Calculated properties

## HfZrAlN3 (P3m1)
r2SCAN results
average DOS within approximately ±0.2 eV of the Fermi level: 0.147 states/eV per atom

## Sn₂SbBr (Amm2), at a pressure of 1.5 GPa
LDA results
average DOS within approximately ±0.2 eV of the Fermi level: 0.318 states/eV per atom
average v_F: 5.989 10⁵ m/s

## Cr2MoCN2 (Amm2), at 4 GPa
r2SCAN results
calculated band-gap energy: 0.00 eV

## SnGeSSe (Pmc21), +1.5% uniaxial strain along [001]
rev-vdW-DF2 results
cell volume per atom: 24.2 Å³ per atom

## Co₁₁Pd₃ (P3m1), +2.4% biaxial strain parallel to (0001)
PBEsol results
average DOS within approximately ±0.4 eV of the Fermi level: 0.959 states/eV per atom
electron spin polarization in an energy window around E_F: -64.61 %
largest single-site spin moment (m_max): 1.885 μ_B
avg. in-plane stress (+ = tension): 9.538 GPa

## ordered Cd₀.₅Hg₀.₅S₀.₇₅Se₀.₂₅ (P3m1), +1% biaxial strain parallel to (10-10)
Stillinger-Weber (force field) results
lowest optical-branch frequency at the BZ center (negative for an imaginary mode): 43.37 1/cm

## Cu₂ScGaO₄ (P-3m1)
MACE-MPA-0 (machine-learned potential) results
incompressibility: 131 GPa

## ordered WS₁.₂₅Se₀.₇₅ (Pm), Pm ordered phase, 35% dissimilar pairs
PBEsol results
remark: doubtful: it includes the strain energy of another functional's geometry
E_form: -0.78 eV per atom

## SrRuO3 (I4/mcm), +3% uniaxial strain along [110]
PBE results
cell volume per atom: 12.6 Å³ per atom
observed: unstrained SrRuO3 (Pnma): volume = 12.08 Å³/atom (diffraction)

## diamond cubic Si (Fd-3m)
HSE06 results
calculated direct band gap: 3.371 eV
observed: smallest direct gap = 3.48 eV

## Ir₃O₈ (Cmmm)
r2SCAN results
remark: doubtful: it includes the strain energy of another functional's geometry
E_form: -0.48 eV per atom

## ordered Ta₀.₅Nb₀.₅N (Cm)
MACE-MPA-0 (machine-learned potential) results
relative energy E_rel (reference: Imm2 ordering): -1.500 meV atom⁻¹